Simulation summary

Calculations on In1 Na1 Te2 (P3̄m1, trigonal) with PBE0 yield a calculated band gap of 1.62 eV.

Calculations on ordered RbI₀.₅Cl₀.₅ (Amm2, orthorhombic) with HSEsol yield a calculated band gap of 4.85 eV.

With HSE06, we obtain for Ag1 Cd1 O4 Sb1 (I4̄, tetragonal) a calculated band gap of 1.50 eV.

With HSE06, we obtain for Al4 Ta1 Ti2 (I4/mmm, tetragonal) a calculated band gap of 0.00 eV.

Calculations on ordered Cd₀.₅Zn₀.₅S (I4̄2d, tetragonal) (at the lattice parameters of MgZnS₂) with mBEEF yield a calculated band gap of 2.46 eV.

With rMGGAC, we obtain for Cs2PdC2 (P-3m1) a calculated band gap of 1.97 eV.

With HSEsol, we obtain for Ti6C5 (C2/m) a calculated band gap of 0.00 eV.

Calculations on Cd1 Hg4 Mg2 S7 (R3m, rhombohedral) ((0001) biaxial strain, ε = +1%) with optB86b-vdW yield a calculated band gap of 0.15 eV.

With HSE06, we obtain for Cu2 O2 Pb1 Se2 Sr1 (P3m1, trigonal) (at the lattice parameters of SrPbCu₂O₂S₂) a calculated band gap of 0.00 eV.

Calculations on Ba2 O6 Sn1 Ta1 (P4/mmm, tetragonal) ([110] axis strained uniaxially by +0.75%) with HSE06 yield a calculated band gap of 0.00 eV.

With GW (G₀W₀@r2SCAN), we obtain for BaSr3Zn2As2Sb2 (Pm) a calculated band gap of 1.03 eV.

Calculations on Be1 Se3 Te2 Zn4 (Imm2, orthorhombic) with RS-DDH yield a calculated band gap of 2.26 eV.

With HSE06, we obtain for Al1 Ca2 F8 (C2/m, monoclinic) (+3% shear, axes [100] and [010]) a calculated band gap of 0.00 eV.

With r2SCAN+SOC, we obtain for Hf4 N1 (Pm3̄m, cubic) a calculated band gap of 0.00 eV.

Calculations on Ag1 Al3 Fe1 Mn1 (I4/mmm, tetragonal) with PBEsol+SOC yield a calculated band gap of 0.00 eV.

With B3PW91, we obtain for As4 Ga3 In2 P1 (I4̄m2, tetragonal) a calculated band gap of 1.21 eV.

With HSE06, we obtain for Ta2NbSi (Ama2) a calculated band gap of 0.00 eV.

With r²SCAN, we obtain for Br1 Cl1 Fr3 H1 (C2/m, monoclinic) a calculated band gap of 3.01 eV.

With TASK, we obtain for Be2Sn2P3Bi (C2) a calculated band gap of 0.55 eV.

With r2SCAN0, we obtain for As3 Be4 Rb1 (P4/mmm, tetragonal) a calculated band gap of 1.98 eV.

With SG4, we obtain for Cu1 Li1 Te1 (F4̄3m, cubic) a calculated band gap of 1.07 eV.

Calculations on As2 Sb1 Zn1 (Cm, monoclinic) with LDA yield a calculated band gap of 0.00 eV.

With PBEsol, we obtain for rhombohedral LaAlO₃ ((0001) biaxial strain, ε = -3%) a calculated band gap of 3.56 eV. As measured, unstrained LaAlO3 (R-3c) has a band gap of 5.6 eV (single crystal, optical measurement).

Calculations on Zr2NiAs4 (P-4m2) with HSE06 yield a calculated band gap of 0.00 eV.

With HSE06, we obtain for Fe1 Pd5 (P6̄2m, hexagonal) a calculated band gap of 0.00 eV.

Calculations on As5 B2 Ga3 (R3m, rhombohedral) with HSE06 yield a calculated band gap of 0.78 eV.

Calculations on Cr2 F2 O1 Sr2 Te2 (I4/mmm, tetragonal) (at p = 12 GPa) with HSE06 yield a calculated band gap of 0.00 eV.

With PBEsol, we obtain for C1 Si3 (Fmm2, orthorhombic) a calculated band gap of 0.00 eV.

With SCAN, we obtain for ordered HgSe₀.₅Te₀.₅ (P3m1, trigonal) (at p = 0.5 GPa) a calculated band gap of 0.00 eV.

With LDA, we obtain for Cd4 Hg1 S3 Se2 (Imm2, orthorhombic) a calculated band gap of 0.49 eV.

Calculations on MnFe2Al2In (I4/mmm) with PBEsol+DMFT yield a calculated band gap of 0.00 eV.

With DD-r2SCANH, we obtain for half-Heusler TiCoAs (F4̄3m, cubic) (at p = 8 GPa) a calculated band gap of 1.77 eV.